DFT results

| crystal | symmetry | system | method | result | measured |
|---|---|---|---|---|---|
| rock-salt InP | Fm-3m | - | DFT-PBEsol | density of states within about 0.4 eV of the Fermi level 0.458 states/eV per atom; shear modulus (Hill average) 40.72 GPa; Young's modulus (Hill average) 105.4 GPa; Poisson's ratio (Hill average) 0.294; longitudinal speed of sound in a polycrystal 4.841 km/s; transverse speed of sound in a polycrystal 2.614 km/s | InP (F-43m): shear modulus 34.3 GPa (isotropic average of measured elastic constants), Young's modulus 86 GPa, Poisson's ratio 0.292 (isotropic average of measured elastic constants), longitudinal speed of sound 5.13 km/s, transverse speed of sound 3.1 km/s |
| Co2VTiSi2 | No. 31 | biaxial ε∥ = +0.75%, (001) plane | DFT-r2SCAN | density of states within about 0.4 eV of the Fermi level 0.706 states/eV per atom; energy relative to the unstrained cell 1.590 meV/atom; mean in-plane stress, positive in tension 2.706 GPa | - |
| PtTiSi2 | No. 47 | -3.6% strain applied along the [010] axis | DFT (LDA) | density of states within about 0.4 eV of the Fermi level 0.544 states/eV per atom | - |
| Al5Ir | No. 167 | biaxial ε∥ = +0.8%, (0001) plane | RPBE | density of states within about 0.4 eV of the Fermi level 0.441 states/eV per atom; energy relative to the unstrained cell 1.380 meV/atom; mean in-plane stress, positive in tension 1.778 GPa | - |
| Rh4PdNiS8 | No. 216 | +2.4% (001) biaxial strain, out-of-plane dimension fixed | DFT-PBEsol | density of states within about 0.4 eV of the Fermi level 0.665 states/eV per atom | - |
| Ti3YLa2O9 | No. 123 | lattice fixed to that of La2YAl3O9 | DFT (LDA) | density of states within about 0.4 eV of the Fermi level 0.293 states/eV per atom | - |
| Al3Hf3C5 | No. 194 | - | DFT-PBEsol | density of states within about 0.4 eV of the Fermi level 0.082 states/eV per atom | - |
| o-zirconium ruthenium phosphide | - | - | DFT-r2SCAN | density of states within about 0.4 eV of the Fermi level 0.515 states/eV per atom | - |